the learned potential PET-OMATPES, at its own relaxed structure and not DFT's predicts that CsMnF₄ in P3, #143 has a volume in a learned potential, at its own relaxed structure of 21.18 Å³ per atom, a formation energy in a learned potential, at its own relaxed structures of -2.992 eV per atom and an energy above rivals in a learned potential, at its own relaxed structures of 38 meV per atom. In experiments on CsMnF4 (P4/nmm), the volume is 16.66 Å³/atom (diffraction).
r2SCAN+U predicts that calcium gallate in Fd3̄m, #227 has a bulk modulus of 166 GPa.
DFT (r2SCAN) predicts that Cd₅Zn₃Se₄S₄ in P4̄, #81 has a calculated least direct gap of 1.49 eV.
hybrid DFT (HSE06) predicts that SrCdHf2O6 in Imm2 has a calculated band gap of 4.3 eV.
DFT (r2SCAN) predicts that PbYCuSe₃ in Cmcm, #63 has an energy of formation of -1.2 eV/atom.
hybrid DFT (HSE06) gives potassium hydrogen selenite in P1̄, #2 a calculated least direct gap of 5.11 eV.
DFT (r2SCAN) gives Sr2LaVO6 in Cmc21 (no spin) a volume of 16 Å³/atom.
DFT (r2SCAN) gives Na₃La₂(BO₃)₃ in Amm2, #38 a density of 4.09 g/cm³, an energy above competing phases of -2 meV/atom and a cohesive energy of 6.11 eV/atom.